Calculated properties

Compound, Symmetry, System, measured, Theory, Remark, Result
InGa4AlN6, Cm, -, -, DFT (PBE), -, V/N 12.4 Å³ per atom
rhombohedral VGe2Sb, R3m, "biaxial ε∥ = -1.6%, (0001) plane", -, PET-OMAD-S (machine-learned potential), -, V/N 18.9 Å³ per atom
rhombohedral ordered In0.5Ga0.5P, R3m, "biaxial ε∥ = +1%, (0001) plane", -, CHGNet 0.3.0+D3(BJ) (machine-learned potential), -, V/N 22.5 Å³ per atom
monoclinic ordered GeS0.25Se0.75, Pm, "biaxial ε∥ = -2%, (001) plane", "GeS0.25Se0.75 (alloy, Pnma): band gap = 1.27 eV (nanostructure, diffuse reflectance)", HSE06@PBE, -, calculated Eg 0.71 eV
TiAl, P-6m2, +2% biaxial strain in the (0001) plane, -, PET-OMat-S (machine-learned potential), -, energy relative to the unstrained structure 7.126 meV/atom; ⟨σ∥⟩ (tension positive) 3.024 GPa
zinc-blende GaAs, F-43m, on the lattice of AlAs, "unstrained GaAs (zincblende, F-43m): band gap = 1.43 eV", PBE0@PBE, -, calculated Eg 1.59 eV
ZnSnBr6, -, "sheet, on the lattice of ZnGeBr6", -, DFT (PBEsol), -, CBM depth below vacuum 4.91 eV
monoclinic ZnCd2SSe2, Cm, "biaxial ε∥ = -1%, (100) plane", -, Stillinger-Weber (force field), -, energy relative to the unstrained structure 1.888 meV/atom; ⟨σ∥⟩ (tension positive) -1.209 GPa
WMo3O12, Pm, -, -, r²SCAN+rVV10, -, calculated Eg 1.70 eV
monoclinic AlGaO3, Cm, uniaxial strain ε = -1% along [010], -, DFT (PBE), -, CBM effective mass 0.31 m_0
orthorhombic ordered In0.2Ga0.4Al0.4Sb, Imm2, at 4 GPa, -, DFT (PBEsol), -, V/N 28.1 Å³ per atom
monoclinic NiPd2IrSi4, Pm, -, -, revTPSS, -, electronic DOS in a window of about ±0.2 eV centered on the Fermi energy 0.227 states/eV per atom
RbCuAlN2, P-4m2, +1.5% biaxial strain in the (001) plane, -, PET-OMat-S (machine-learned potential), -, V/N 17.4 Å³ per atom
orthorhombic ordered Ge0.5Si0.5O2, Cmmm, uniaxial strain ε = +0.75% along [100], -, DFT (PBEsol), -, length of lattice vector a 6.108 Å; lattice constant b 6.134 Å; c lattice constant 2.778 Å; calculated density 5.256 g/cm3; ⟨dNN⟩ 1.813 Å; shortest Si nearest-neighbour distance 1.796 Å
hexagonal nickel(II) oxide (NiO), P63/mmc, -, "NiO (phase not stated): ordered moment = 1.9 μB (for Ni, antiferromagnetic ordered phase)", DFT (PBE), -, largest atomic spin magnetic moment 1.329 μ_B
zinc-blende germanium carbide, F-43m, uniaxial strain ε = +1.2% along [111], -, HSE06+D3(BJ)-ATM, -, calculated Eg 2.36 eV
CaFCl, F-43m, -, -, AM05, -, calculated Eg 6.26 eV
orthorhombic TaBiPb2O6, Amm2, -, -, DFT (PBE), -, length of lattice vector a 8.110 Å; lattice constant b 6.394 Å; c lattice constant 6.906 Å; calculated density 8.350 g/cm3; ⟨dNN⟩ 2.079 Å
rhombohedral FeMnOS, R3m, -, -, DFT (PBEsol), doubtful, ΔHf -0.61 eV per atom
TaNbO5, P2/m, +1% biaxial strain in the (100) plane, -, DFT (PBEsol), doubtful, CBM effective mass 0.63 m_0
rhombohedral ZnGeTi2O6, R3, -, -, HSE03, -, calculated minimum direct energy gap 2.635 eV
Cd2Sc2O5, P-3m1, at 4 GPa, -, vdW-DF2, -, calculated minimum direct energy gap 1.493 eV
trigonal Al4GaInSb6, P3m1, -, -, PET-OMat-S (machine-learned potential), -, bulk modulus B 45 GPa
orthorhombic AlCu2Ag, Imm2, uniaxial strain ε = -2.4% along [001], -, PET-MAD-S 1.6 (machine-learned potential), -, V/N 13.6 Å³ per atom